First-principles data

r2SCAN predicts that Ti<sub>5</sub>GaSn<sub>3</sub> (P6<sub>3</sub>/mcm, No. 193) has a volume per atom of 18.1 Å3/atom.

r2SCAN predicts that Mg<sub>2</sub>GaSbO<sub>6</sub> (R3, No. 146) has a volume per atom of 10.4 Å3/atom.

r2SCAN gives scheelite-type calcium molybdate (I4<sub>1</sub>/a, No. 88) a volume per atom of 12.9 Å3/atom. Experiment gives CaMoO4 (I41/a) a volume of 12.98 Å³/atom (diffraction).

r2SCANh gives LuInO<sub>3</sub> (P6<sub>3</sub>cm, No. 185) a volume per atom of 13.5 Å3/atom.

r2SCAN gives MoCoB (Pnma, No. 62) a volume per atom of 10.1 Å3/atom. In the lab, it shows a volume of 10.39 Å³/atom (diffraction).

r2SCAN gives Mn<sub>2</sub>AlSi (I4/mmm, No. 139) a volume per atom of 12.9 Å3/atom.

r2SCAN gives Nb<sub>2</sub>FeAl<sub>3</sub> (P6<sub>3</sub>/mmc, No. 194) a volume per atom of 15.1 Å3/atom.

r2SCAN gives ScZr (P-6m2) a volume per atom of 24.0 Å3/atom.

r2SCAN+rVV10 gives O3-NaScO<sub>2</sub> a volume per atom of 11.5 Å3/atom. When it is measured, the volume is 11.77 Å³/atom (diffraction).

r2SCAN gives 3C-gallium phosphide a volume per atom of 20.3 Å3/atom. Measurements on it find a volume of 20.24 Å³/atom (diffraction).

r2SCAN+rVV10 gives Cs<sub>2</sub>Ca<sub>3</sub>I<sub>8</sub> (P-1, No. 2) (non-spin-polarized) a volume per atom of 49.1 Å3/atom.

r2SCAN predicts that LiMgAlH<sub>6</sub> (P321, No. 150) has a volume per atom of 8.8 Å3/atom.

r2SCAN predicts that B2 FeRh (Pm-3m) has a volume per atom of 13.4 Å3/atom. In experiments on it, the volume is 13.41 Å³/atom (diffraction).

r2SCAN gives CuMg<sub>2</sub>GaS<sub>4</sub> (I-4, No. 82) a volume per atom of 20.6 Å3/atom.

r2SCAN+U+rVV10 predicts that Fe<sub>9</sub>O<sub>10</sub> (P-1, No. 2) has a volume per atom of 10.3 Å3/atom.

r2SCAN gives LaMn4Si2 (Cmmm) (no spin) a volume per atom of 14.7 Å3/atom.

r2SCAN predicts that TmCoIn5 (P4/mmm) has a volume per atom of 21.6 Å3/atom.

HSE06 gives Bi<sub>3</sub>AsTe<sub>6</sub> (R3m, No. 160) a volume per atom of 34.3 Å3/atom.

r2SCAN+U gives Li3CuO3 (P42/mnm) (no spin) a volume per atom of 9.5 Å3/atom.

r2SCAN+rVV10 gives Ag<sub>2</sub>CdBr<sub>4</sub> (Cmmm, No. 65) a volume per atom of 26.5 Å3/atom.

r2SCAN predicts that YTh2B6C3 (P6/mmm) has a volume per atom of 11.9 Å3/atom.

r2SCAN gives SrCuSeF (P4/nmm, No. 129) a volume per atom of 18.1 Å3/atom. Experimentally, SrCuSeF (P4/nmm) has a volume of 18.25 Å³/atom (diffraction).

HSE06 predicts that Cu2FeO2(BO3) (P21/c) has a volume per atom of 9.8 Å3/atom.

r2SCAN gives RbOF (I4mm) a volume per atom of 19.2 Å3/atom.

r2SCAN predicts that Ba5SiO4Cl6 (C2/c) has a volume per atom of 25.0 Å3/atom. Measurements on it find a volume of 24.78 Å³/atom (diffraction).

r2SCAN gives HoMnSi (Pnma, No. 62) a volume per atom of 18.7 Å3/atom.

r2SCAN gives tetragonal Rb<sub>2</sub>KScF<sub>6</sub> a volume per atom of 18.1 Å3/atom. Experimentally, it has a volume of 18.27 Å³/atom (240 K, diffraction).

r2SCAN+rVV10 predicts that BaCu<sub>3</sub>S<sub>3</sub> (Pnma, No. 62) has a volume per atom of 19.6 Å3/atom.

r2SCAN+rVV10 predicts that CrP<sub>2</sub>Se<sub>6</sub> (R3, No. 146) has a volume per atom of 24.3 Å3/atom.

r2SCAN predicts that K<sub>2</sub>NaGaAs<sub>2</sub> (Ibam, No. 72) has a volume per atom of 27.3 Å3/atom. Experiment gives it a volume of 27.31 Å³/atom (diffraction).

r2SCAN predicts that MnGaSi (P4/nmm, No. 129) has a volume per atom of 14.1 Å3/atom.

r2SCAN gives Bi<sub>3</sub>VO<sub>7</sub> (P-1, No. 2) a volume per atom of 15.6 Å3/atom.